Relaxed structures from a DFT study of W on Zn's site in ZnS (F-43m)

They can include metastable forms and reference structures, such as a clean host or a free molecule. Learned potentials proposed many of the starting structures, and made any amorphous part.

A periodic cell (S64WZn63, charge +1, atomic moments summing to 0.9 μB), relaxed in r2SCAN:
128
Lattice="-10.7802 0 10.7802 0 10.7802 10.7802 -10.7802 10.7802 0" pbc="T T T"
Zn -2.731 2.741 0.025
Zn -5.389 5.39 0.012
Zn -8.04 8.044 0.022
Zn -2.734 0.035 2.736
Zn -5.397 2.701 2.701
Zn -0.031 2.74 2.736
Zn -8.081 5.384 2.701
Zn -2.7 5.4 2.703
Zn -10.748 8.053 2.734
Zn -5.382 8.082 2.702
Zn -8.043 10.757 2.734
S -4.041 4.041 4.043
S -6.738 6.738 4.042
S -9.435 9.441 4.044
S -12.12 12.123 4.047
Zn -5.39 0.008 5.39
Zn -8.08 2.701 5.384
Zn -2.7 2.701 5.397
Zn -10.773 5.391 5.389
Zn -5.39 5.391 5.39
Zn -0.007 5.391 5.392
Zn -13.472 8.089 5.398
Zn -8.081 8.082 5.395
Zn -2.699 8.082 5.386
Zn -10.778 10.783 5.412
Zn -5.39 10.773 5.39
Zn -8.086 13.474 5.4
S -6.739 4.041 6.739
S -9.435 6.74 6.738
S -4.042 6.738 6.739
S -12.128 9.431 6.741
S -6.742 9.434 6.739
S -14.82 12.126 6.739
S -9.43 12.129 6.742
S -12.126 14.818 6.74
Zn -8.045 0.036 8.045
Zn -10.75 2.739 8.045
Zn -0.034 8.052 8.046
Zn -2.737 10.757 8.047
Zn -5.384 2.701 8.08
Zn -13.476 5.403 8.089
Zn -8.081 5.4 8.078
Zn -2.699 5.384 8.079
Zn -16.159 8.087 8.089
Zn -10.778 8.09 8.089
Zn -5.398 8.082 8.079
Zn -13.473 10.783 8.089
Zn -8.088 10.78 8.09
Zn -10.782 13.473 8.09
Zn -5.401 13.477 8.09
Zn -8.086 16.161 8.09
S -9.437 4.051 9.434
S -12.13 6.741 9.432
S -6.74 6.74 9.431
S -14.82 9.432 9.434
S -9.433 9.432 9.434
S -4.047 9.435 9.434
S -17.514 12.128 9.438
S -12.127 12.125 9.434
S -6.74 12.128 9.433
S -14.819 14.819 9.432
S -9.432 14.82 9.434
S -12.127 17.514 9.435
Zn -8.05 2.741 10.758
Zn -10.78 5.414 10.78
Zn -5.391 5.391 10.768
Zn -2.74 8.045 10.758
Zn -13.473 8.09 10.783
Zn -8.088 8.09 10.778
Zn -16.154 10.783 10.781
Zn -10.78 10.782 10.78
Zn -5.407 10.782 10.78
Zn -13.472 13.473 10.778
Zn -8.089 13.473 10.783
Zn -10.78 16.157 10.78
W -10.778 21.551 10.781
S -12.123 4.051 12.127
S -14.819 6.74 12.13
S -9.431 6.741 12.129
S -17.513 9.435 12.128
S -12.127 9.433 12.127
S -6.74 9.432 12.127
S -20.217 12.129 12.11
S -14.819 12.128 12.128
S -9.433 12.126 12.128
S -4.046 12.127 12.124
S -17.511 14.83 12.133
S -12.128 14.819 12.127
S -6.74 14.818 12.13
S -14.832 17.509 12.134
S -9.433 17.514 12.127
S -12.133 20.215 12.113
Zn -8.084 5.403 13.472
Zn -10.782 8.09 13.472
Zn -5.402 8.087 13.472
Zn -13.472 10.78 13.471
Zn -8.088 10.783 13.472
Zn -16.159 13.477 13.47
Zn -10.778 13.473 13.47
Zn -13.474 16.161 13.47
S -12.125 6.74 14.824
S -14.818 9.433 14.823
S -9.432 9.432 14.82
S -17.514 12.137 14.823
S -12.13 12.129 14.819
S -6.739 12.126 14.822
S -20.203 14.825 14.824
S -14.822 14.823 14.824
S -9.433 14.818 14.822
S -17.519 17.519 14.826
S -12.133 17.517 14.82
S -14.825 20.206 14.823
Zn -10.782 10.783 16.149
Zn -8.088 8.09 16.163
Zn -13.474 13.475 16.161
Zn -16.17 16.172 16.17
S -12.125 9.441 17.517
S -14.826 12.138 17.518
S -9.44 12.124 17.515
S -17.518 14.823 17.518
S -12.136 14.825 17.517
S -20.207 17.517 17.522
S -14.821 17.518 17.516
S -17.515 20.207 17.519
S -12.124 12.128 20.233
S -14.829 14.829 20.208
S -17.509 17.509 20.207
S -20.208 20.214 20.227

A periodic cell (S64WZn63, charge +3, atomic moments summing to 0.9 μB), relaxed in r2SCAN with forces of up to 0.12 eV/Å left:
128
Lattice="-10.7802 0 10.7802 0 10.7802 10.7802 -10.7802 10.7802 0" pbc="T T T"
Zn -5.388 5.391 0.011
Zn -2.792 2.796 0.109
Zn -7.986 7.987 0.105
Zn -5.42 2.719 2.719
Zn -8.07 5.368 2.716
Zn -2.711 5.423 2.717
Zn -5.364 8.068 2.719
Zn -2.798 0.108 2.797
Zn -0.114 2.818 2.814
Zn -10.672 7.977 2.805
Zn -7.98 10.674 2.8
S -4.038 4.042 4.043
S -6.739 6.738 4.046
S -9.441 9.439 4.065
S -12.118 12.124 4.064
Zn -5.39 0.011 5.39
Zn -8.072 2.715 5.364
Zn -2.709 2.715 5.416
Zn -10.774 5.392 5.39
Zn -5.39 5.39 5.39
Zn -0.007 5.392 5.39
Zn -13.473 8.094 5.413
Zn -8.072 8.072 5.414
Zn -2.71 8.072 5.365
Zn -10.78 10.784 5.442
Zn -5.39 10.774 5.39
Zn -8.085 13.472 5.415
S -6.743 4.042 6.738
S -9.444 6.74 6.734
S -4.041 6.738 6.736
S -12.13 9.431 6.745
S -6.739 9.44 6.734
S -14.82 12.12 6.736
S -9.428 12.13 6.746
S -12.117 14.823 6.737
Zn -7.984 0.108 7.983
Zn -10.665 2.821 7.963
Zn -0.109 7.976 7.974
Zn -2.801 10.675 7.979
Zn -5.361 2.719 8.062
Zn -13.477 5.418 8.093
Zn -8.071 5.423 8.063
Zn -2.711 5.368 8.065
Zn -16.15 8.091 8.091
Zn -10.776 8.096 8.093
Zn -5.419 8.068 8.061
Zn -13.468 10.787 8.094
Zn -8.091 10.777 8.092
Zn -10.784 13.47 8.093
Zn -5.411 13.475 8.091
Zn -8.087 16.151 8.093
S -9.441 4.069 9.433
S -12.131 6.747 9.431
S -6.739 6.737 9.437
S -14.816 9.43 9.432
S -9.434 9.434 9.434
S -4.07 9.435 9.432
S -17.49 12.126 9.432
S -12.126 12.127 9.435
S -6.744 12.13 9.43
S -14.821 14.825 9.438
S -9.428 14.815 9.431
S -12.119 17.493 9.435
Zn -7.989 2.795 10.671
Zn -2.795 7.987 10.676
Zn -10.781 5.446 10.78
Zn -5.392 5.391 10.769
Zn -13.47 8.095 10.787
Zn -8.092 8.095 10.774
Zn -16.123 10.783 10.781
Zn -10.78 10.782 10.78
Zn -5.438 10.783 10.779
Zn -13.47 13.47 10.775
Zn -8.091 13.471 10.786
Zn -10.781 16.122 10.78
W -10.779 21.548 10.783
S -12.121 4.069 12.128
S -14.823 6.738 12.124
S -9.43 6.746 12.129
S -17.49 9.435 12.128
S -12.127 9.434 12.127
S -6.744 9.431 12.128
S -20.232 12.075 12.053
S -14.816 12.131 12.131
S -9.434 12.127 12.126
S -4.071 12.127 12.129
S -17.52 14.821 12.135
S -12.132 14.815 12.13
S -6.739 14.825 12.124
S -14.826 17.516 12.136
S -9.441 17.493 12.126
S -12.128 20.254 12.064
Zn -8.085 5.417 13.467
Zn -10.785 8.096 13.467
Zn -5.412 8.091 13.469
Zn -13.471 10.776 13.468
Zn -8.093 10.787 13.466
Zn -16.151 13.475 13.47
Zn -10.777 13.47 13.467
Zn -13.474 16.151 13.467
S -12.116 6.74 14.826
S -14.822 9.44 14.826
S -9.431 9.431 14.816
S -17.517 12.141 14.823
S -12.132 12.13 14.814
S -6.741 12.12 14.825
S -20.191 14.824 14.824
S -14.825 14.825 14.823
S -9.444 14.823 14.824
S -17.516 17.517 14.825
S -12.145 17.518 14.822
S -14.823 20.202 14.822
Zn -8.089 8.094 16.147
Zn -10.782 10.784 16.118
Zn -13.476 13.472 16.144
Zn -16.171 16.172 16.17
S -12.12 9.439 17.497
S -14.824 12.142 17.519
S -9.443 12.124 17.496
S -17.516 14.825 17.518
S -12.151 14.824 17.517
S -20.196 17.518 17.519
S -14.825 17.517 17.516
S -17.518 20.202 17.519
S -14.821 14.821 20.205
S -17.515 17.516 20.206
S -12.103 12.071 20.293
S -20.215 20.253 20.279

A periodic cell (S27WZn26, charge -2, atomic moments summing to 3.1 μB), relaxed in r2SCAN with forces of up to 0.29 eV/Å left:
54
Lattice="-8.0852 0 8.0852 0 8.0852 8.0852 -8.0852 8.0852 0" pbc="T T T"
Zn -0.032 2.686 2.656
Zn -5.345 8.052 2.75
S -4.051 4.048 4.035
S -6.768 6.733 4.021
S -9.446 9.431 4.036
Zn -2.809 8.049 5.331
Zn -2.696 2.702 5.383
Zn -5.416 5.423 5.365
Zn -8.095 8.087 5.381
Zn -7.421 1.997 6.126
S -9.452 6.739 6.729
S -4.077 6.714 6.741
S -12.101 9.43 6.725
S -6.748 9.436 6.731
S -9.443 12.131 6.734
S -6.697 4.155 6.751
W -8.095 0.432 8.017
Zn -5.426 2.692 8.063
Zn -8.1 5.407 8.072
Zn -10.776 8.103 8.087
Zn -5.401 8.089 8.085
Zn -8.093 10.794 8.091
Zn -2.761 10.784 8.089
Zn -10.772 13.509 8.114
S -9.46 4.053 9.411
S -12.122 6.729 9.428
S -6.756 6.739 9.443
S -9.44 9.442 9.447
S -4.081 9.435 9.447
S -12.11 12.126 9.427
S -6.763 12.146 9.436
S -9.42 14.855 9.401
S -14.66 9.503 9.619
Zn -2.686 8.071 10.741
Zn -10.775 5.393 10.769
Zn -8.089 8.112 10.804
Zn -5.422 10.802 10.771
Zn -10.735 10.873 10.842
Zn -13.465 13.468 10.768
Zn -8.206 13.46 10.797
S -9.45 6.735 12.126
S -6.675 9.398 12.093
S -12.151 9.477 12.105
S -14.85 12.144 12.116
S -12.098 14.786 12.115
S -9.35 12.069 12.193
Zn -10.733 13.403 13.416
Zn -13.483 10.815 13.463
Zn -16.155 13.5 13.492
Zn -13.457 16.119 13.472
S -9.777 9.5 14.676
S -12.173 12.174 14.815
S -14.833 14.824 14.818
Zn -13.523 13.506 16.147

A periodic cell (S27WZn26, charge -2, atomic moments summing to 3.1 μB), relaxed in r2SCAN:
54
Lattice="-8.0852 0 8.0852 0 8.0852 8.0852 -8.0852 8.0852 0" pbc="T T T"
Zn -5.372 2.712 2.708
Zn -8.104 5.443 2.707
Zn -10.714 8.058 2.703
Zn -5.376 8.098 2.776
Zn -8.085 10.814 2.786
S -4.015 4.057 4.063
S -6.719 6.722 4.095
S -9.426 9.438 4.093
Zn -10.755 5.399 5.385
Zn -5.354 5.414 5.438
Zn -0.008 5.378 5.386
Zn -13.482 8.104 5.433
Zn -8.066 8.098 5.418
Zn -2.698 8.107 5.413
Zn -10.733 10.82 5.424
Zn -8.059 2.663 5.47
S -6.719 4.114 6.738
S -12.008 9.414 6.687
S -9.411 6.732 6.774
S -4.003 6.742 6.781
S -6.711 9.452 6.766
S -9.417 12.163 6.779
Zn -6.077 1.948 7.407
W -15.878 8.242 7.959
Zn -10.767 2.708 8.106
Zn -13.452 5.406 8.121
Zn -8.048 5.394 8.117
Zn -10.759 8.115 8.106
Zn -5.361 8.098 8.111
Zn -8.074 10.809 8.11
Zn -10.776 13.482 8.225
S -12.17 12.082 9.367
S -9.358 14.875 9.413
S -9.416 4.05 9.469
S -6.707 6.742 9.465
S -12.113 6.763 9.463
S -4.012 9.436 9.471
S -9.424 9.458 9.466
S -6.721 12.147 9.465
S -14.783 9.494 9.718
Zn -13.376 13.43 10.748
Zn -10.764 5.418 10.789
Zn -8.068 8.107 10.784
Zn -10.824 10.89 10.76
S -9.421 6.755 12.143
S -6.714 9.441 12.104
S -9.398 12.124 12.147
S -12.098 14.827 12.124
S -12.089 9.464 12.157
S -14.789 12.157 12.15
Zn -13.444 10.814 13.485
S -14.732 14.665 14.737
S -9.522 9.465 14.812
S -12.093 12.142 14.854

A periodic cell (S27WZn26, charge +4), relaxed in HSE06 with forces of up to 0.15 eV/Å left:
54
Lattice="-8.0852 0 8.0852 0 8.0852 8.0852 -8.0852 8.0852 0" pbc="T T T"
Zn -5.274 5.277 0.131
Zn -2.85 2.85 0.16
Zn -5.385 2.703 2.7
Zn -2.702 5.384 2.702
Zn -2.818 0.145 2.82
Zn -0.154 2.844 2.843
Zn -7.952 5.273 2.814
Zn -5.256 7.945 2.829
S -4.04 4.034 4.044
S -6.746 6.746 4.068
S -9.414 9.416 4.071
Zn -7.926 2.848 5.238
Zn -2.844 7.936 5.242
Zn -5.261 0.145 5.263
Zn -0.133 5.276 5.273
Zn -2.697 2.703 5.388
Zn -10.754 5.428 5.417
Zn -5.383 5.383 5.383
Zn -8.08 8.085 5.442
Zn -5.425 10.76 5.421
S -9.429 6.74 6.742
S -4.066 6.747 6.748
S -6.741 9.429 6.742
S -6.752 4.064 6.754
S -12.099 9.415 6.756
S -9.418 12.102 6.753
Zn -5.242 2.843 7.931
Zn -2.811 5.276 7.952
Zn -8.085 5.449 8.085
Zn -10.729 8.085 8.091
Zn -5.442 8.086 8.081
Zn -8.085 10.736 8.087
W -8.077 16.127 8.092
S -14.917 9.345 9.333
S -9.417 4.064 9.418
S -12.103 6.745 9.424
S -6.74 6.74 9.431
S -9.429 9.429 9.43
S -4.069 9.415 9.418
S -6.748 12.101 9.421
S -9.386 14.882 9.384
S -12.123 12.132 9.464
Zn -8.09 8.086 10.728
Zn -10.749 10.759 10.747
Zn -5.416 5.427 10.754
S -9.422 6.747 12.104
S -6.752 9.414 12.101
S -12.131 9.474 12.126
S -14.792 12.132 12.132
S -9.466 12.13 12.125
S -12.125 14.8 12.127
S -12.132 12.132 14.79
S -9.323 9.332 14.936
S -14.868 14.882 14.872

A periodic cell (S27WZn26, charge +3, net moment 1 μB), relaxed in HSE06:
54
Lattice="-8.0852 0 8.0852 0 8.0852 8.0852 -8.0852 8.0852 0" pbc="T T T"
Zn -2.773 2.782 0.112
Zn -5.3 5.305 0.101
Zn -5.389 2.704 2.704
Zn -2.697 5.39 2.706
Zn -2.78 0.103 2.787
Zn -0.111 2.809 2.809
Zn -7.99 5.307 2.783
Zn -5.299 7.991 2.787
S -4.041 4.039 4.044
S -6.75 6.748 4.055
S -9.414 9.419 4.062
Zn -5.305 0.103 5.3
Zn -7.972 2.813 5.273
Zn -0.097 5.306 5.3
Zn -2.789 7.987 5.294
Zn -2.695 2.703 5.382
Zn -10.765 5.418 5.417
Zn -5.387 5.389 5.378
Zn -8.081 8.09 5.433
Zn -5.404 10.765 5.422
S -6.753 4.063 6.741
S -9.431 6.74 6.741
S -4.064 6.745 6.739
S -12.108 9.422 6.741
S -6.736 9.431 6.743
S -9.418 12.109 6.743
Zn -5.313 2.781 7.976
Zn -2.784 5.306 7.983
Zn -8.085 5.437 8.085
Zn -10.747 8.09 8.085
Zn -5.424 8.091 8.085
Zn -8.085 10.749 8.085
W -8.08 16.132 8.091
S -14.861 9.378 9.345
S -9.415 4.063 9.43
S -12.105 6.745 9.433
S -6.737 6.741 9.43
S -9.433 9.431 9.428
S -4.061 9.422 9.431
S -12.136 12.122 9.442
S -6.749 12.109 9.429
S -9.443 14.861 9.366
Zn -8.089 8.09 10.736
Zn -10.767 10.765 10.747
Zn -5.406 5.418 10.753
S -9.418 6.749 12.115
S -6.755 9.42 12.11
S -12.127 9.46 12.128
S -14.789 12.13 12.136
S -9.466 12.13 12.12
S -12.127 14.803 12.129
S -12.117 12.12 14.814
S -9.386 9.367 14.922
S -14.815 14.858 14.892

A periodic cell (S27WZn26, charge +2, net moment 2 μB), relaxed in HSE06:
54
Lattice="-8.0852 0 8.0852 0 8.0852 8.0852 -8.0852 8.0852 0" pbc="T T T"
Zn -2.747 2.754 0.069
Zn -5.327 5.335 0.062
Zn -5.387 2.706 2.699
Zn -0.067 2.756 2.748
Zn -2.701 5.392 2.702
Zn -2.753 0.071 2.753
Zn -8.024 5.335 2.757
Zn -5.333 8.03 2.752
S -4.042 4.041 4.043
S -6.741 6.744 4.053
S -9.426 9.428 4.054
Zn -5.331 0.071 5.331
Zn -8.018 2.754 5.338
Zn -0.062 5.336 5.329
Zn -2.75 8.029 5.335
Zn -2.698 2.706 5.386
Zn -10.765 5.41 5.406
Zn -5.385 5.392 5.383
Zn -8.085 8.092 5.412
Zn -5.406 10.771 5.406
S -6.742 4.057 6.742
S -9.431 6.74 6.739
S -4.053 6.744 6.742
S -12.115 9.428 6.743
S -6.74 9.431 6.74
S -9.426 12.118 6.744
Zn -5.337 2.756 8.017
Zn -2.757 5.336 8.021
Zn -8.085 5.421 8.085
Zn -10.758 8.092 8.085
Zn -5.414 8.092 8.085
Zn -8.085 10.765 8.085
W -8.08 16.133 8.09
S -9.428 4.057 9.429
S -12.116 6.744 9.43
S -6.739 6.74 9.432
S -14.85 9.409 9.402
S -9.43 9.431 9.431
S -4.055 9.428 9.428
S -12.13 12.123 9.446
S -6.742 12.118 9.428
S -9.43 14.828 9.428
Zn -5.406 5.411 10.764
Zn -8.085 8.092 10.757
Zn -10.765 10.771 10.764
S -9.428 6.744 12.118
S -6.743 9.428 12.117
S -12.126 9.452 12.129
S -14.808 12.123 12.125
S -9.447 12.122 12.133
S -12.127 14.811 12.128
S -12.122 12.121 14.81
S -14.825 14.828 14.828
S -9.398 9.402 14.86

A periodic cell (S27WZn26, charge +1, net moment 1 μB), relaxed in HSE06:
54
Lattice="-8.0852 0 8.0852 0 8.0852 8.0852 -8.0852 8.0852 0" pbc="T T T"
Zn -2.716 2.727 0.032
Zn -5.348 5.355 0.032
Zn -2.722 0.034 2.728
Zn -5.389 2.697 2.7
Zn -0.036 2.736 2.731
Zn -8.053 5.369 2.726
Zn -2.696 5.393 2.702
Zn -5.356 8.06 2.73
S -4.042 4.037 4.043
S -6.739 6.742 4.046
S -9.424 9.426 4.047
Zn -5.363 0.034 5.358
Zn -8.05 2.737 5.354
Zn -2.696 2.698 5.387
Zn -10.771 5.405 5.399
Zn -5.388 5.392 5.385
Zn -0.032 5.369 5.359
Zn -8.084 8.091 5.402
Zn -2.731 8.06 5.354
Zn -5.398 10.779 5.403
S -6.741 4.05 6.736
S -9.431 6.738 6.74
S -4.049 6.738 6.734
S -12.125 9.429 6.739
S -6.736 9.43 6.742
S -9.43 12.121 6.737
Zn -5.37 2.728 8.057
Zn -8.085 5.407 8.085
Zn -2.734 5.359 8.056
Zn -10.775 8.091 8.084
Zn -5.396 8.091 8.085
Zn -8.085 10.779 8.085
W -8.081 16.147 8.086
S -9.428 4.051 9.436
S -12.119 6.737 9.438
S -6.738 6.739 9.431
S -14.833 9.43 9.419
S -9.432 9.43 9.429
S -4.044 9.428 9.434
S -12.134 12.121 9.439
S -6.738 12.119 9.436
S -9.447 14.818 9.416
Zn -5.399 5.405 10.769
Zn -8.087 8.092 10.767
Zn -10.772 10.779 10.766
S -9.429 6.743 12.127
S -6.745 9.425 12.126
S -12.127 9.452 12.127
S -14.812 12.127 12.132
S -9.443 12.127 12.124
S -12.127 14.817 12.129
S -9.421 9.427 14.841
S -12.119 12.12 14.816
S -14.806 14.813 14.841

A periodic cell (S27WZn26), relaxed in HSE06:
54
Lattice="-8.0852 0 8.0852 0 8.0852 8.0852 -8.0852 8.0852 0" pbc="T T T"
Zn -5.381 5.383 0.001
Zn -5.388 2.693 2.696
Zn -8.084 5.382 2.704
Zn -2.694 5.39 2.696
Zn -5.372 8.083 2.712
S -4.042 4.038 4.044
S -6.736 6.735 4.044
S -9.431 9.428 4.039
Zn -8.084 2.709 5.379
Zn -2.695 2.694 5.389
Zn -10.779 5.405 5.392
Zn -5.39 5.392 5.392
Zn 0 5.384 5.383
Zn -8.087 8.091 5.387
Zn -2.712 8.083 5.372
Zn -5.398 10.787 5.397
S -6.737 4.04 6.739
S -9.43 6.739 6.741
S -4.041 6.736 6.738
S -12.13 9.429 6.738
S -6.738 9.429 6.74
S -9.433 12.124 6.737
W -8.083 0.005 8.082
Zn -10.792 2.71 8.086
Zn -5.38 2.706 8.087
Zn -8.085 5.393 8.085
Zn -2.701 5.385 8.087
Zn -10.784 8.092 8.084
Zn -5.387 8.091 8.086
Zn -8.085 10.788 8.085
S -9.431 4.04 9.433
S -12.125 6.734 9.435
S -6.739 6.739 9.432
S -14.819 9.428 9.44
S -9.43 9.429 9.432
S -4.037 9.428 9.434
S -12.128 12.128 9.436
S -6.735 12.123 9.435
S -9.417 14.822 9.421
Zn -8.084 2.709 10.792
Zn -5.392 5.403 10.778
Zn -8.084 8.091 10.784
Zn -10.774 10.787 10.772
Zn -10.781 16.162 10.782
S -9.432 6.735 12.128
S -6.736 9.429 12.133
S -12.127 9.455 12.128
S -14.816 12.13 12.128
S -9.44 12.128 12.129
S -12.128 14.828 12.129
Zn -13.475 16.163 13.476
S -9.44 9.433 14.817
S -12.127 12.129 14.817
S -14.834 14.819 14.837

A periodic cell (S27WZn26, charge -1, net moment 1 μB), relaxed in HSE06:
54
Lattice="-8.0852 0 8.0852 0 8.0852 8.0852 -8.0852 8.0852 0" pbc="T T T"
Zn -5.385 8.082 2.704
S -4.039 4.03 4.047
S -9.43 9.424 4.041
S -6.73 6.723 4.051
Zn -10.783 5.399 5.388
Zn -5.393 5.378 5.403
Zn -2.721 8.044 5.36
Zn -8.08 8.087 5.381
Zn -10.775 10.771 5.397
S -6.731 4.016 6.747
S -9.425 6.734 6.746
S -4.04 6.715 6.748
S -12.133 9.425 6.74
S -6.734 9.429 6.743
S -9.432 12.125 6.739
Zn -8.083 5.374 8.086
Zn -10.792 8.087 8.089
Zn -5.376 8.088 8.086
Zn -13.47 10.76 8.131
Zn -8.081 10.799 8.089
Zn -2.724 10.796 8.075
Zn -10.74 13.5 8.125
S -9.423 4.016 9.439
S -12.123 6.724 9.439
S -6.738 6.733 9.431
S -9.428 9.429 9.434
S -4.028 9.417 9.441
S -12.118 12.134 9.437
S -6.728 12.122 9.443
S -9.364 14.862 9.386
S -14.805 9.396 9.456
Zn -10.771 5.378 10.773
Zn -8.084 8.088 10.791
Zn -16.127 10.763 10.791
Zn -10.779 10.787 10.787
Zn -5.386 10.766 10.78
Zn -13.467 13.482 10.787
Zn -8.1 13.505 10.755
Zn -10.741 16.118 10.76
S -9.423 6.714 12.124
S -12.129 9.443 12.127
S -6.727 9.418 12.137
S -14.814 12.135 12.137
S -9.438 12.147 12.117
S -12.126 14.837 12.131
Zn -8.089 10.796 13.443
Zn -13.467 10.787 13.476
Zn -16.134 13.499 13.511
Zn -13.499 16.118 13.513
S -9.539 9.493 14.71
S -12.14 12.149 14.82
S -14.877 14.863 14.886
W -8.159 8.227 16.098
Zn -13.507 13.508 16.152

A periodic cell (S27WZn26, charge -1, net moment 5 μB), relaxed in HSE06 with forces of up to 0.18 eV/Å left:
54
Lattice="-8.0852 0 8.0852 0 8.0852 8.0852 -8.0852 8.0852 0" pbc="T T T"
Zn -5.349 8.047 2.736
Zn -8.084 10.759 2.688
S -4.039 4.031 4.046
S -9.435 9.421 4.05
S -6.738 6.716 4.058
Zn -2.745 8.044 5.339
Zn -5.397 5.375 5.402
Zn -8.082 8.087 5.39
Zn -10.774 10.775 5.397
S -6.741 4.031 6.745
S -9.432 6.731 6.738
S -4.051 6.717 6.743
S -12.122 9.422 6.734
S -6.731 9.43 6.736
S -9.429 12.122 6.741
W -8.109 0.267 8.072
Zn -8.084 5.39 8.086
Zn -10.782 8.087 8.087
Zn -5.385 8.088 8.086
Zn -13.483 10.759 8.088
Zn -8.082 10.784 8.088
Zn -2.686 10.761 8.088
Zn -10.761 13.488 8.104
S -9.424 4.032 9.429
S -12.113 6.716 9.432
S -6.735 6.732 9.435
S -9.434 9.43 9.438
S -4.043 9.422 9.441
S -12.127 12.13 9.427
S -6.734 12.123 9.435
S -9.425 14.809 9.431
S -14.686 9.473 9.57
Zn -10.769 5.375 10.772
Zn -8.084 8.088 10.784
Zn -10.786 10.801 10.786
Zn -5.391 10.776 10.778
Zn -13.466 13.471 10.789
Zn -8.101 13.487 10.767
Zn -10.751 16.152 10.756
S -9.427 6.717 12.117
S -6.728 9.422 12.125
S -12.133 9.451 12.123
S -14.828 12.13 12.128
S -9.428 12.132 12.126
S -12.127 14.826 12.128
Zn -13.469 10.802 13.47
Zn -8.08 10.763 13.479
Zn -16.151 13.489 13.494
Zn -10.789 13.471 13.467
Zn -13.5 16.151 13.503
S -9.592 9.497 14.658
S -12.129 12.132 14.83
S -14.83 14.815 14.832
Zn -13.491 13.49 16.152

A periodic cell (S27WZn26, charge -4, net moment 2 μB), relaxed in HSE06 with forces of up to 0.10 eV/Å left:
54
Lattice="-8.0852 0 8.0852 0 8.0852 8.0852 -8.0852 8.0852 0" pbc="T T T"
Zn -0.565 1.98 1.947
Zn -5.428 2.792 2.689
Zn -8.045 5.427 2.734
S -4.064 4.109 4.037
S -6.717 6.829 4.009
S -9.545 9.42 4.064
Zn -7.889 2.927 5.202
Zn -2.701 2.771 5.391
Zn -5.405 5.5 5.382
Zn -8.124 8.13 5.361
Zn -2.108 7.807 5.914
S -6.671 4.126 6.736
S -9.454 6.731 6.711
S -4.207 6.796 6.749
S -12.122 9.466 6.715
S -6.795 9.467 6.728
S -9.405 12.172 6.694
Zn -2.099 6.107 7.65
Zn -8.165 5.334 8.102
Zn -5.554 8.043 8.088
Zn -10.796 8.097 8.07
W -0.448 8.188 8.078
Zn -8.129 10.824 8.071
Zn -13.399 10.879 8.153
Zn -2.418 9.743 8.425
S -14.663 9.352 9.278
S -9.553 4.055 9.362
S -12.138 6.745 9.415
S -9.456 9.457 9.432
S -12.051 12.236 9.392
S -6.759 12.185 9.409
S -6.827 6.679 9.467
S -4.305 9.285 9.6
S -9.51 14.808 9.746
Zn -10.736 5.414 10.731
Zn -8.118 8.103 10.789
Zn -13.383 8.235 10.792
Zn -10.904 10.824 10.794
Zn -13.54 13.32 10.781
Zn -10.981 16.077 10.983
S -14.888 11.945 12.018
S -9.371 6.685 12.114
S -6.7 9.45 12.088
S -9.458 12.201 12.089
S -12.017 9.396 12.205
S -12.285 14.701 12.266
Zn -13.419 10.829 13.394
Zn -15.994 13.392 13.377
Zn -10.862 13.354 13.583
Zn -13.566 16.16 13.574
S -9.268 9.806 14.496
S -12.14 12.006 14.923
S -14.949 14.866 14.879
Zn -13.465 13.508 16.045

A periodic cell (S27WZn26, charge -3, net moment 3 μB), relaxed in HSE06:
54
Lattice="-8.0852 0 8.0852 0 8.0852 8.0852 -8.0852 8.0852 0" pbc="T T T"
Zn -2.356 2.321 0.195
Zn -0.588 1.966 1.951
Zn -8.062 5.455 2.678
S -4.056 4.078 4.017
S -6.721 6.811 3.997
S -9.513 9.397 4.048
Zn -7.98 2.898 5.251
Zn -5.409 5.456 5.344
Zn -2.682 2.745 5.363
Zn -8.089 8.129 5.364
Zn -5.459 0.001 5.457
Zn -2.017 7.442 6.136
S -6.703 4.113 6.729
S -9.436 6.757 6.715
S -12.105 9.462 6.706
S -6.752 9.463 6.719
S -9.43 12.153 6.721
S -4.173 6.707 6.782
W -0.457 8.284 8.004
Zn -5.36 2.742 8.08
Zn -8.1 5.422 8.091
Zn -2.674 5.46 8.086
Zn -10.783 8.107 8.084
Zn -5.468 8.1 8.09
Zn -8.102 10.802 8.066
S -14.678 9.34 9.271
S -9.435 4.154 9.439
S -12.134 6.762 9.42
S -9.44 9.459 9.442
S -12.119 12.15 9.442
S -6.749 12.172 9.404
S -6.767 6.748 9.47
S -4.135 9.386 9.473
S -9.518 14.793 9.565
Zn -5.402 10.822 10.734
Zn -10.77 5.45 10.76
Zn -8.118 8.112 10.821
Zn -13.392 8.239 10.796
Zn -10.854 10.764 10.848
Zn -13.571 13.382 10.83
Zn -10.917 16.109 10.864
S -9.383 6.686 12.126
S -6.708 9.469 12.103
S -14.872 11.978 12.062
S -9.457 12.229 12.057
S -12.042 9.386 12.212
S -12.235 14.755 12.209
Zn -13.392 10.838 13.404
Zn -16.023 13.416 13.402
Zn -10.838 13.414 13.549
S -9.481 9.743 14.396
S -12.097 12.059 14.923
S -14.92 14.872 14.861
Zn -13.466 13.522 16.077
